With LDA+U, we obtain for Sc$_2$RuFeO$_6$ in #146 (remark: doubtful) a net magnetization of 0.40 μB/atom.
With EAM (force field), we obtain for CoNiAl in #156 (remark: doubtful: it relaxed to a cell whose proportions differ from the given one's by over 8%) a single-crystal elastic constant C44 of 30.62 GPa, a polycrystalline Poisson's ratio ν (Hill average) of 0.316, a polycrystalline longitudinal sound velocity of 4.657 km s⁻¹, a transverse wave speed c$_T$ in a polycrystalline solid of 2.414 km s⁻¹ and a Debye temperature Θ$_D$ from the average sound velocity of 345.7 K.
Calculations on Sc$_2$AlP$_3$ in #187 (at 5 GPa) with GGA-PBEsol yield a relative volume change of -4.454 %.
With MACE-MPA-0 (machine-learned potential), we obtain for ScBN$_2$ in #123 a shear modulus (VRH average) of 124.3 GPa, an E$_{Hill}$ of 314.6 GPa, a single-crystal elastic constant C11 of 446.8 GPa, a single-crystal elastic constant C12 of 100.6 GPa, a single-crystal elastic constant C13 of 137.8 GPa and a single-crystal elastic constant C33 of 372.1 GPa.
With MACE-MPA-0+D3(BJ) (machine-learned potential), we obtain for ordered Ge$_{1.5}$Si$_{1.5}$N$_4$ in #6 (+0.75% biaxial strain in the (001) plane) a cell volume per atom of 11.5 A^3/atom.
As measured, SrZnF4 (I41/a) has a volume of 14.42 Å³/atom (diffraction). Calculations on SrZnF$_4$ in #36 with AM05 yield a cell volume per atom of 14.0 A^3/atom.
With GGA-PBEsol, we obtain for InGa$_4$AlSb$_6$ in #146 a formation energy of -0.10 eV atom⁻¹.
With MACE-MPA-0 (machine-learned potential), we obtain for Pd$_3$Cu in #139 a K$_0$ of 146 GPa.